IrTbSi (Pnma) by r²SCAN -> modulus of elasticity in shear 73 GPa, Young's modulus of elasticity 188 GPa
MgZnGa2Al2Te2Se6 (P1) by r2SCAN+rVV10 -> volumetric mass density 4.60 g/cm³, energy above the convex hull of competing phases 38 meV atom⁻¹, cohesive energy 3.57 eV/atom
NaUVO6 (P21/c) by r²SCAN -> modulus of elasticity in shear 21 GPa, Young's modulus of elasticity 52 GPa
Mg5Li2N4 (I-42m) by HSE -> calculated bandgap energy 3.17 eV
cubic praseodymium orthoaluminate by r²SCAN -> mean atomic volume 10.7 Å³ per atom; vs lab value: PrAlO3 (R-3c): volume 10.78 Å³/atom (diffraction)
Al9Ba2 (Cmcm) by r²SCAN -> bulk modulus 55 GPa
MnFeCo2 (P4/mmm), (112) surface by r²SCAN -> surface energy 2.72 J/m^2
Pt2Ir6B8IBr2 (P-1) by GGA-PBEsol -> volumetric mass density 8.90 g/cm³, energy above the convex hull of competing phases 98 meV atom⁻¹, density of states at the Fermi level 0.12 per eV per atom
Zn2Pd (P6222) by r²SCAN -> mean atomic volume 14.0 Å³ per atom
OsSi2P4 (P1) by r²SCAN -> modulus of elasticity in shear 110 GPa, Young's modulus of elasticity 263 GPa
Mn13Si2 (P-1) by r²SCAN -> mean atomic volume 13.1 Å³ per atom
Ga2IrHf6 (I4/mcm) by r²SCAN -> E_f -0.53 eV/atom